DFT results

r2SCAN predicts that Y₄HfZrO₁₀ (No. 38) ((100) biaxial strain, ε = +2.25%) has an orientationally averaged effective hole mass (harmonic average) of 1.787 m₀.

PBE gives Pt2NiCuAl4 (Amm2) (+1.5% shear strain between [001] and [010]) a mean density of states in a window of roughly ±0.2 eV centred on EF of 0.290 states/eV per atom, a strain energy Es of 0.876 meV per atom and a shear component of the stress tensor of 1.336 GPa.

r2SCAN+rVV10 predicts that SnGe₆Si₃ (No. 8) has a calculated energy gap of 0.36 eV.

PBE predicts that Zr₂NbAl₉ (No. 12) has a calculated energy gap of 0.00 eV.

PBE gives WMoRu₆ (No. 187) (-0.75% uniaxial deformation along [11̄00]) a volume per atom of 14.2 Å³ per atom.

SCAN gives MnFe₂Co (No. 156) a mean density of states in a window of roughly ±0.2 eV centred on EF of 1.014 states/eV per atom, a mean Fermi velocity ⟨vF⟩ of 2.505 10⁵ m/s, a degree of spin polarisation around EF of -45.94 % and a highest spin magnetic moment among all atomic sites of 2.872 μ_B.

LDA predicts that Ba₂OsInO₆ (No. 225) (remark: not the ground state) has a magnetization M of 0.26 μB per atom.

r2SCAN predicts that CdNdPd (No. 189) (remark: doubtful: it includes the strain energy of another functional's geometry) has a heat of formation of -0.69 eV/atom.

PBEsol gives Ag6CS (P-6m2) a volume per atom of 16.3 Å³ per atom.

PBE predicts that Ge₅Si₆C₅ (No. 8) (under 12 GPa pressure) has a mean density of states in a window of roughly ±0.4 eV centred on EF of 0.201 states/eV per atom.

HSE06 gives Li₂ZnSnSe₄ (No. 82) ((001) biaxial strain, ε = -1%) a calculated energy gap of 2.45 eV. As measured, unstrained Li2ZnSnSe4 (Pc) has a band gap of 2.0 eV (powder, diffuse reflectance).

RPBE predicts that otavite (CdCO₃) ((0001) biaxial strain, ε = +3%) has a volume per atom of 12.8 Å³ per atom. Experimentally, unstrained CdCO3 (R-3c) has a volume of 11.39 Å³/atom (diffraction).

PBE0 gives SnGe₃Te₄ (No. 8) ((001) biaxial strain, ε = -0.5%) a calculated min. direct gap of 1.445 eV.

PBE gives In2AlP2As (Imm2) an electron band mass of 0.08 m₀.

rev-vdW-DF2 predicts that NbWS₄ (No. 8) has a mean density of states in a window of roughly ±0.2 eV centred on EF of 0.483 states/eV per atom.

Stillinger-Weber (force field) predicts that CdHgTe₂ (No. 115) has a bulk modulus of 42 GPa.